DFT results

According to r2SCAN, LaY2LuO6 (No. 6) (strained +2.25% in shear between [001] and [010]) has a computed minimum direct band gap of 4.620 eV.
As measured, unstrained SrTiO3 (perovskite, Pm-3m) has a band gap of 3.25 eV (ellipsometry). At the GW (G0W0@PBE) level, cubic strontium titanate (No. 221) (in the CaTiO3 lattice) shows a computed band gap of 3.3 eV.
At the PBE level, Sr2TiRuO6 (I4/m) shows an E_f of -2.5 eV/atom.
According to MACE-MPA-0 (machine-learned potential), trigonal BaSi2 (P-3m1) has a lowest optical phonon frequency at Γ (imaginary shown as negative) of 131.7 cm-1.
According to PBEsol, Cd7Si (No. 123) (+0.5% strain applied along the [001] axis) has a mass density of 8.244 g/cm3 and an average Poisson strain of -0.151 %.
At the PBEsol level, GaAl4As5 (R3m) shows a mass density of 4.009 g/cm3, a mean nearest-neighbor separation of 2.458 angstrom, a unit-cell edge length a of 4.015 angstrom, a lattice constant c of 49.15 angstrom and an average distance from the As site to its 4 nearest neighbors of 2.458 angstrom.
In the lab, MgZn2O3 (alloy, P63mc) shows a band gap of 3.99 eV (film, optical transmission). At the PBEsol level, MgZn2O3 (Cmc21) shows a computed minimum direct band gap of 1.326 eV.
According to HSE06@PBE, MgZnSSe (No. 156) (biaxially strained by +1.5% in the (0001) plane) has a computed band gap of 2.6 eV.
According to PBEsol, Ba2ZnTeO6 (No. 225) (biaxially strained by +2% in the (001) plane) (remark: doubtful) has a directionally averaged hole effective mass (harmonic mean) of 1.122 m_0.
According to r2SCAN, TlBiO3 (No. 221) has an atomic volume of 15 Å³ per atom.
At the PBEsol level, Sn2Ge2SSe3 (No. 166) (biaxially strained by +1.6% in the (0001) plane) shows a unit-cell edge length a of 4.078 angstrom, a lattice constant c of 39.10 angstrom, a mass density of 5.763 g/cm3, a mean nearest-neighbor separation of 2.840 angstrom, a shortest Se nearest-neighbour distance of 2.817 angstrom and a maximum distance from Se to its first-shell neighbors of 2.956 angstrom.
At the PBEsol level, a 2D sheet of gallium selenide (uniaxial Δa/a0 = +1.5% at fixed transverse dimensions, with a the shortest lattice vector) shows an IP of 5.8 eV.
At the PBEsol level, PdPt3Ni4Si8 (No. 6) shows a mass density of 8.929 g/cm3, a mean nearest-neighbor separation of 2.330 angstrom, a unit-cell edge length a of 7.880 angstrom, a b lattice parameter of 3.459 angstrom, a lattice constant c of 7.883 angstrom and a lattice parameter β (conventional cell) of 94.84 °.
At the PET-OMAD-S (machine-learned potential) level, Al2NAs (No. 115) shows an E_f of -0.6 eV/atom.
According to PBE, Ge3N4 (P31c) (-2.4% biaxial strain in the (0001) plane) (remark: doubtful) has a directionally averaged hole effective mass (harmonic mean) of 1.516 m_0 and an E_strain of 16.11 meV/atom.
According to PET-OMAD-S+D3(BJ) (machine-learned potential), Al2GaNP2 (P3m1) (at 3 GPa) (remark: without LO-TO splitting) has an ω_max(Γ) of 703 cm-1.